Calculated properties

polar orthorhombic HfO₂ (space group 29) with cation-site Sm at 6.25% and compensating O vacancies on 1.56% of the O sublattice, zero stress, one Hf₃₀Sm₂O₆₃ special quasirandom structure (SQS) by r2SCAN+rVV10 (remark: not checked against measurements) => lattice constant a 5.255 Å, lattice constant b 5.039 Å, lattice constant c 5.079 Å
Ba-doped SrTiO₃ perovskite (4 Ba replacing Sr per 8 f.u.), one quasi-random cell, (001) film at -2% biaxial strain, space group P42mc, pseudocubic axes a ≤ b by r2SCAN+rVV10 (remark: not checked against measurements; for one orientation of the dopants) => lattice constant a 3.871 Å, lattice constant b 3.871 Å, lattice constant c 4.068 Å, volume per formula unit 60.96 Å³, mean bond angle at the anions that join octahedra 172.1 degrees
rock-salt YS by DFT (PBEsol) => lattice constant a 5.4598 Å [expt.: a = 5.496 Å (cubic)]
polar orthorhombic ZrO₂ (space group 29) with cation-site Ga at 6.25% and compensating O vacancies on 1.56% of the O sublattice, (111) film, +2% biaxial strain, one Zr₃₀Ga₂O₆₃ SQS by DFT (r2SCAN) (remark: not checked against measurements; the polar phase is strongly distorted) => lattice constant a 5.325 Å, lattice constant b 5.098 Å, lattice constant c 5.111 Å
wurtzite AlN with Ca on 8.33% of the cation sites and Zr on 8.33% of the cation sites, (0001) film at +2% biaxial strain, one quasi-random Al40Ca4Zr4N48 cell by DFT (PBEsol) (remark: not checked against measurements) => lattice constant a 3.278 Å, lattice constant c 4.953 Å
rutile-type TiO₂, (110) film clamped to the lattice of IrO2, space group Cmm2, the ideal rutile cell's axes a ≤ b by DFT (LDA) (remark: not checked against measurements) => lattice constant a 4.456 Å, lattice constant b 4.456 Å, lattice constant c 3.140 Å, volume per formula unit 31.16 Å³, largest deviation of a cell angle from 90° 0.4 degrees
orthorhombic Ga (Cmcm) by DFT (PBEsol) (remark: the lattice has imaginary phonons at 295 K in one or more functionals) => lattice constant a 2.7407 Å, lattice constant b 7.9408 Å, lattice constant c 3.300 Å [expt.: a = 2.9, b = 8.13, c = 3.17 Å (257 K, diffraction, on the paper's own axes)]
anatase-type TiO₂ with Ti-site co-doping by 1 Al and 1 Sb per 16 formula units, zero-stress geometry, most favorable configuration found, SG Pmm2, directions from the ideal anatase cell, a ≤ b by r2SCAN+rVV10 (remark: not checked against measurements) => lattice constant a 3.773 Å, lattice constant b 3.775 Å, lattice constant c 9.557 Å, volume per formula unit 34.03 Å³
polar orthorhombic HfO₂ (space group 29) with cation-site Sc at 18.8% and compensating O vacancies on 4.69% of the O sublattice, zero stress, one Hf₂₆Sc₆O₆₁ special quasirandom structure (SQS) by hybrid DFT (HSE06) (remark: not checked against measurements; the polar phase is strongly distorted; a more distorted form of the stress-free polar phase is lower) => lattice constant a 5.183 Å, lattice constant b 5.052 Å, lattice constant c 5.075 Å
La/Sb co-substituted rutile TiO₂ (1 La and 1 Sb per 8 f.u., each replacing one Ti), space group C2, lowest-energy configuration sampled, fully relaxed at zero pressure, a ≤ b in the parent rutile frame by r2SCAN+rVV10 (remark: not checked against measurements; the rutile cell is partly reconstructed; functionals give different forms of the rutile cell) => lattice constant a 4.717 Å, lattice constant b 4.717 Å, lattice constant c 3.154 Å, volume per formula unit 34.99 Å³, largest deviation of a cell angle from 90° 3.6 degrees
RP Sr₅Ti₄O₁₃, (001) film clamped to the lattice of SrVO3, space group Ccce, the ideal Ruddlesden-Popper cell's axes a ≤ b by r2SCAN+rVV10 (remark: not checked against measurements) => lattice constant a 3.818 Å, lattice constant b 3.818 Å, lattice constant c 36.420 Å, volume per formula unit 265.49 Å³, mean bond angle at the anions that join octahedra 172.5 degrees
wurtzite AlN with Zn on 4.17% of the cation sites and Ti on 4.17% of the cation sites, stress-free, one quasi-random Al44Zn2Ti2N48 cell by r2SCAN+rVV10 (remark: not checked against measurements) => lattice constant a 3.119 Å, lattice constant c 4.985 Å